DFT results

We ran r²SCAN with independent particles and HSE06's gap, where absorption reaches 1 per μm on ZnCu2GeTe2S2 in Pmn21 (remark: by direct transitions alone, 0.32 eV above the indirect gap) and found that its photon energy at which the absorption coefficient reaches 1 μm⁻¹ is 1.73 eV.

We ran r²SCAN on the (116) facet of Co2ThB2 in I4/mmm (treated as non-magnetic) and found that its work function is 3.6 eV.

When the (-121) facet of Ni3CuO6 in P-1 is calculated with r²SCAN, the work function is 5.8 eV.

We ran r²SCAN+rVV10 on the (21-32) facet of Ba3As2P in P-62m (remark: may be polar) and found that its surface energy per unit area is 0.8 J/m^2.

When NbMoGaC in P-3m1 is calculated with GGA-PBEsol, the ρ_ph(300 K) along the most conductive axis is 20.78 uOhm cm, the electrical resistivity anisotropy ratio (max/min) is 8.62, the resistivity due to phonon scattering at 77 K, calculated with Ziman's formula is 3.55 uOhm cm, the temperature coefficient of resistivity (TCR) due to electron-phonon scattering at 300 K is 0.405 % per K, the Drude relaxation time at 300 K is 8.5 fs and the ħω_p (PBEsol) is 4.42 eV.

When ordered InAs0.25P0.75 in Amm2 is calculated with G0W0 with spin-orbit coupling, the calculated E_g is 1.0 eV.

When Mg2In2S5 in P-3m1 is calculated with DD-RSH-CAM with spin-orbit coupling, the calculated lowest direct band-to-band transition energy minus band gap in DD-RSH-CAM is 0.00 eV.

We ran r²SCAN on RuZn6 in Pm-3 and found that its magnetic moment per atom is 0.1 μB/atom.

When Sc3Sb2S in P-3m1 is calculated with Ziman's formula (on r²SCAN's electron-phonon coupling, with PBEsol's spin-orbit correction), the temperature coefficient of resistivity (TCR) due to electron-phonon scattering at 300 K is 0.370 % per K.

We ran r²SCAN+rVV10 on Dy3Pd2In3 in Cmcm (remark: 4f moments left out) and found that its magnetic moment per atom is 0.0 μB/atom.

We ran r²SCAN+U on InFeLi2O4 in I-4m2 and found that its formation enthalpy is -2.0 eV atom⁻¹.

We ran r²SCAN+U on WFe2O6 in Pbcn and found that its phonon mean free path at 50% cumulative lattice thermal conductivity at 300 K (BTE, r2SCAN+U) is 41.7 nm, its 4-phonon to total scattering rate ratio τ_4ph⁻¹/τ_tot⁻¹ for heat-carrying modes (phonon BTE, r2SCAN+U, 300 K) is 6.0 % and its increase in κ_L for isotopically pure versus natural material at 300 K in r2SCAN+U is 0.57 %.

When La3S4 in I4/mmm is calculated with r²SCAN, the ρ(300 K) for 8 nm × 8 nm wire (r2SCAN, SOC-corrected where applicable) is 55.9 uOhm cm, the r2SCAN Drude scattering time τ of electrons at 300 K, including any SOC correction is 14.2 fs, the ρ_ph(77 K) from Ziman's formula (r2SCAN, with any SOC correction) is 5.81 uOhm cm, the Drude plasma frequency from r2SCAN, SOC-corrected where applicable is 3.01 eV, the phonon-limited TCR at 300 K (r2SCAN, including any SOC correction) is 0.365 % per K and the ρ_max/ρ_min over directions (r2SCAN, SOC-corrected where applicable) is 1.95.

When the (112) surface of Ag2Cu2O3 in I41/amd is calculated with r²SCAN, the surface energy per unit area is 0.9 J/m^2.

When CsYHgSe3 in Cmcm is calculated with HSE, the V/N is 32 A^3/atom. When it is measured, the volume is 30.65 Å³/atom (153 K, diffraction).

We ran r²SCAN+rVV10 on the (101) facet of defect chalcopyrite zinc indium telluride and found that its surface energy per unit area is 0.5 J/m^2.

When Cu2BaO2 in I41/amd is calculated with DD-r²SCANH with spin-orbit coupling, the calculated E_g is 2.9 eV.

When HgAg2SI2 in Cmc21 is calculated with r²SCAN, the incompressibility is 26 GPa.

We ran HSE on wurtz-stannite copper zinc silicon sulfide and found that its calculated E_g (direct) is 2.72 eV. When it is measured, the smallest direct gap is 3.32 eV (wurtz-stannite, 300 K).

We ran r²SCAN on α-ZrSi in Pnma and found that its G is 99 GPa and its elastic modulus is 243 GPa.

When aluminum arsenite (AlAsO3) in Pnma (start: r²SCAN, carriers: holes) is calculated with G0W0 from r²SCAN, with spin-orbit coupling where it matters, averaged at 300 K, over all directions, the avg. m_h* at the G0W0 level is 2.729 m0.

When Al4CoNd in Pmma is calculated with r²SCAN, the incompressibility is 98 GPa.

We ran G0W0 from r²SCAN on Tl3GeTe3 in P-1 and found that its calculated difference between the direct and fundamental G0W0 band gaps without excitonic effects is 0.06 eV.

When the (151) facet of Cu4Pd in Cmmm is calculated with r²SCAN, the surface energy per unit area is 1.5 J/m^2.